Computed values

Within PET-MAD-S 1.6+D3(BJ) (machine-learned potential), 2H-WSe2 in P63/mmc (+1% biaxial strain in the (0001) plane) is found to have an atomic volume of 21 A^3/atom. When unstrained WSe2 (P63/mmc) is measured, the volume is 20.15 Å³/atom (diffraction).

Y6ScInN8 in C2/m was studied in DFT-PBEsol, where its atomic volume equals 14 A^3/atom.

Ag3LiS2 in Ibam (+1.5% uniaxial strain along [100]) was studied in vdW-DF, where its atomic volume equals 24 A^3/atom.

Within PET-OMat-S (machine-learned potential), ordered Ba0.5Sr0.5Zr0.5Ti0.5O3 in Pmmm, no. 47 (at 8 GPa) is found to have an atomic volume of 13 A^3/atom.

ordered Ta0.5Nb0.5As0.5P0.5 in Imm2, no. 44 ((100) biaxial strain, ε = -0.5%) was studied in DFT (LDA), where its atomic volume equals 16 A^3/atom.

L12 Cu3Ag ((001) biaxial strain, ε = -1%) was studied in PET-OMat-S (machine-learned potential), where its atomic volume equals 13 A^3/atom.

Within DFT-PBE, Pd2Zn in Cmcm, no. 63 (at 8 GPa) is found to have an atomic volume of 14 A^3/atom.

Within PET-MAD-S 1.6 (machine-learned potential), ordered Sn0.4375Ge0.1875Si0.375 in Pm, no. 6 is found to have an atomic volume of 27 A^3/atom.

TiWSi4 in Amm2, no. 38 (ε_[100] = +2%, uniaxial) was studied in DFT-PBEsol, where its atomic volume equals 14 A^3/atom.

CuCrS2 in P-3m1, no. 164 was studied in DFT (r2SCAN), where its atomic volume equals 15 A^3/atom. Experimentally, CuCrS2 (R3m) has a volume of 16.35 Å³/atom (diffraction).

Ag3Cu9Sn4 in Pm, no. 6 (ε_[001] = +1.5%, uniaxial) was studied in DFT-PBE, where its atomic volume equals 16 A^3/atom.

Within DFT-PBEsol, Lu6ZnInC2 in P4/mmm, no. 123 is found to have an atomic volume of 21 A^3/atom.

Within DFT-PBE, Ni in Fm-3m is found to have an atomic volume of 11 A^3/atom. Measurements on it find a volume of 10.94 Å³/atom (diffraction).

Within DFT-PBE, MoSb in P-6m2, no. 187 is found to have an atomic volume of 20 A^3/atom.

Sr2NbTiO6 in P4/mmm, no. 123 was studied in optB88-vdW, where its atomic volume equals 13 A^3/atom.

Within r2SCAN+rVV10, ordered Ta0.5Nb0.5N in Pmmn, no. 59 (at 5 GPa) is found to have an atomic volume of 11 A^3/atom.